Benchmark for C18H16N4O2S (P1)

Volume: experiment: 9.73 Å³/atom (150 K, diffraction) | calculated: r2SCAN+rVV10 9.3 Å³/atom